Formula & Space group & System & Theory & Theoretical smallest direct gap [eV] & lab value \\
\hline
InI & Cmcm & sheet, 1 layer & HSE06@PBE & 2.876 & - \\
monoclinic In$_3$PAsSb (010) & Cm & t$_{film}$ = 8.7 Å & HSE06 & 1.679 & - \\
orthorhombic LISe & - & - & SCAN & 2.104 & band gap = 2.83 eV (300 K, UV-vis-NIR transmission) \\
Zn2SSe & Pmc21 & - & PBE+D3(BJ) & 1.709 & - \\
trigonal SnSSe & P3m1 & ultrathin sheet, 4-layer slab & HSE06 & 1.815 & - \\
K5Cl3Br2 & C2/m & - & HSE06@PBE & 5.777 & - \\
theta-aluminium oxide (110) & - & t$_{film}$ = 11.4 Å & HSE06@PBE & 5.102 & bulk Al2O3 (α (sapphire), R-3c): band gap = 8.8 eV \\
rhombohedral AlInSe$_3$ (11$\bar{2}$0) & R3c & t$_{film}$ = 6.6 Å & HSE06@PBE & 1.543 & - \\
monoclinic As$_2$S$_3$ (diarsenic trisulfide) & P2$_1$/c & ultrathin sheet, 2-layer slab & GLLB-SC & 3.218 & bulk As2S3 (phase not stated): smallest direct gap = 2.9 eV (single crystal, optical absorption and reflectivity) \\
zinc-blende ZnSe & F-43m & (110) surface, 6.0 Å film & HSE06 & 3.061 & bulk ZnSe (zincblende, F-43m): band gap = 2.67 eV \\
rutile hafnium dioxide & P4$_2$/mnm & - & BLYP & 3.963 & HfO2 (monoclinic, P21/c): smallest direct gap = 5.61 eV (powder, 300 K, diffuse reflectance) \\
GaAl2N2As & P21 & - & HSE06@PBE & 2.939 & - \\